DFT-LDA predicts that KPbIrH<sub>6</sub> [No. 156] has a m<sub>h</sub>* (harmonic average over directions) of 1.370 m0.
PET-OMat-S (machine-learned potential) gives HfAgZn2 [Fm-3m] a bulk modulus K of 105 GPa.
HLE16 gives In<sub>3</sub>AlP<sub>3</sub>Sb [No. 8] an effective mass of electrons of 0.10 m0.
r2SCAN+D3(BJ) predicts that ZnCdSn<sub>3</sub>O<sub>8</sub> [No. 8] (remark: doubtful) has a m<sub>h</sub>* (harmonic average over directions) of 2.256 m0.
PET-OMAD-S (machine-learned potential) gives BaAgIn<sub>2</sub> [No. 160] (remark: without LO-TO splitting) a highest phonon wavenumber at q = 0 (without LO–TO splitting) of 150 1/cm.
r2SCAN+D3(BJ) predicts that LiHgBr<sub>3</sub> [No. 12] ((001) biaxial strain, ε = -1%) has an average volume per atom of 28.5 Å^3/atom.
DFT (PBEsol) gives MgTiPdIn [No. 216] a softest optical mode frequency at q = 0 (negative if unstable) of 76.56 1/cm.
HSE06 hybrid DFT predicts that GeS<sub>2</sub> [No. 122] (uniaxial [110] strain of +2.4%, laterally clamped) has a calculated minimum direct band gap of 3.954 eV, an E<sub>strained</sub> − E<sub>unstrained</sub> of 1.408 meV/atom and an axial stress under uniaxial loading (tensile positive) of 0.749 GPa.
r2SCAN meta-GGA gives Ir<sub>2</sub>In<sub>2</sub>B [No. 71] (at 4.5 gigapascals) an average volume per atom of 15.5 Å^3/atom.
DFT (PBEsol) gives ZrMoPt<sub>4</sub> [No. 47] a bulk modulus K of 258 GPa.
DD-RSH-CAM gives NaO [No. 136] an E<sub>onset</sub> (α = 10 μm⁻¹) of 7.538 eV, a R(589 nm) of 2.552 %, a RI at 589 nm of 1.380, an imaginary refractive index (589 nm) of 0.000, a RI at 193 nm of 1.481 and an imaginary refractive index (193 nm) of 0.000.
When unstrained W2B (I4/mcm) is measured, the volume is 12.26 Å³/atom (diffraction). SCAN+rVV10 gives W2B [I4/mcm] (+4.5% uniaxial strain along [100]) an average volume per atom of 12.3 Å^3/atom.
DFT (PBEsol) predicts that Mg<sub>5</sub>CdO<sub>6</sub> [No. 38] has a calculated minimum direct band gap of 2.342 eV.
r2SCAN+D3(BJ) gives Sr4SiGeO8 [F222] an average volume per atom of 15.4 Å^3/atom.
SevenNet-l3i5 (machine-learned potential) gives W<sub>4</sub>NbMo<sub>3</sub> [No. 8] a G<sub>VRH</sub> of 68.41 GPa, an E<sub>VRH</sub> of 189.4 GPa, a maximum zone-centre vibrational frequency of the computational cell of 217.0 1/cm, an excess enthalpy over a mechanical mixture of P21/m WMo and P21/m WNb of 4.504 meV/atom, a Poisson's ratio (Voigt–Reuss–Hill average) of 0.384 and a polycrystalline P-wave velocity of 5.051 km/s.
HSE06 hybrid DFT gives TiGeO4 [C2/m] a calculated electronic band gap of 4.54 eV.
DFT-LDA predicts that BaSbO<sub>3</sub> [No. 146] (remark: doubtful: it includes the strain energy of another functional's geometry) has a formation energy from the elements of -2.31 eV per atom.
r2SCAN meta-GGA predicts that CsNaSeF₆ [P312] (-2% (0001) biaxial strain) has a softest optical mode frequency at q = 0 (negative if unstable) of 42.44 1/cm, an average ε<sub>∞</sub> of 2.100, a direction-averaged n(0) of 1.449 and a birefringence Δn (n<sub>e</sub> − n<sub>o</sub>) of 0.000.
MACE-MPA-0+D3(BJ) (machine-learned potential) predicts that Tl<sub>2</sub>BaCd<sub>2</sub>O<sub>4</sub> [No. 12] has a G<sub>VRH</sub> of 18.12 GPa, an E<sub>VRH</sub> of 45.55 GPa, a Poisson's ratio (Voigt–Reuss–Hill average) of 0.257, a polycrystalline P-wave velocity of 2.702 km/s, a polycrystalline transverse sound velocity of 1.546 km/s and a Debye temperature (elastic) of 187.4 K.
DFT (PBEsol) predicts that NbSi [No. 63] has a DOS within ~0.2 eV of E<sub>F</sub> of 0.555 states/eV per atom, a mean Fermi speed of 5.064 10⁵ m/s, a G<sub>VRH</sub> of 103.2 GPa, an E<sub>VRH</sub> of 263.9 GPa, a Poisson's ratio (Voigt–Reuss–Hill average) of 0.278 and a polycrystalline P-wave velocity of 7.105 km/s.
optB88-vdW predicts that YHS<sub>2</sub> [No. 31] has an effective mass of electrons of 1.38 m0.
DFT-LDA predicts that CdZnSc<sub>4</sub>O<sub>8</sub> [No. 216] has an effective mass of electrons of 0.39 m0.
SevenNet-0 (machine-learned potential) predicts that NaAuO<sub>2</sub> [No. 63] has a formation energy from the elements of -0.77 eV per atom.
DFT (PBEsol) gives Ba3Li2Zn [P4/mmm] a bulk resistivity at room temperature of 89.0 μΩ-cm.
SevenNet-l3i5 (machine-learned potential) gives CsLiSeO<sub>4</sub> [No. 216] a formation energy from the elements of -1.42 eV per atom.
r2SCAN meta-GGA gives Ba4PI4Br [C2/m] an average ε<sub>∞</sub> of 3.775 and a direction-averaged n(0) of 1.943.
HSE06 hybrid DFT gives Li<sub>4</sub>SrP<sub>2</sub> [No. 166] a calculated electronic band gap of 1.64 eV.
HSEsol predicts that Sc<sub>6</sub>YInO<sub>12</sub> [No. 148] (with the lattice vectors of Sc<sub>6</sub>YGaO<sub>12</sub>) (remark: without LO-TO splitting) has a highest phonon wavenumber at q = 0 (without LO–TO splitting) of 710 1/cm.
DFT (PBEsol) predicts that RbAgI<sub>2</sub>O<sub>6</sub> [No. 6] has a density of 5.069 g cm⁻³, an average distance from each atom to its closest neighbor of 2.004 Å, an a of 4.465 Å, a unit-cell parameter b of 6.144 Å, a lattice parameter c of 6.499 Å and a β (conventional cell) of 93.54 °.
G0W0+BSE gives GeSiO<sub>4</sub> [No. 109] (-2% strain applied along the [110] axis) a n at 589 nm including e–h interaction of 1.900.
rVV10 gives Ba<sub>2</sub>GaAl [No. 160] an a of 4.496 Å, a lattice parameter c of 27.09 Å, a density of 3.902 g cm⁻³ and an average distance from each atom to its closest neighbor of 3.082 Å.
In experiments on Mg0.5Zn0.5O (alloy), the band gap is 4.5 eV (film). rSCAN predicts that MgZnO<sub>2</sub> [No. 129] has a calculated electronic band gap of 2.70 eV.